Simulation summary

When TiTaSi4 (F222) (+3% uniaxial strain along [100]) is calculated with r2SCAN, the volume is 14.5 Å³/atom.
We ran PET-OMat-S (machine-learned potential) on Pb2CdS2Se (P3m1) and found that its volume is 25.9 Å³/atom.
When VNbTa2Si2 (Amm2) (at 6 GPa) is calculated with PET-OMat-S (machine-learned potential), the volume is 15.4 Å³/atom.
When cubic perovskite SrSnO3 (at 10 GPa) is calculated with PET-OMat-S (machine-learned potential), the volume is 13.1 Å³/atom. In experiments on SrSnO3 (Pnma) at ambient pressure, the volume is 13.13 Å³/atom (diffraction).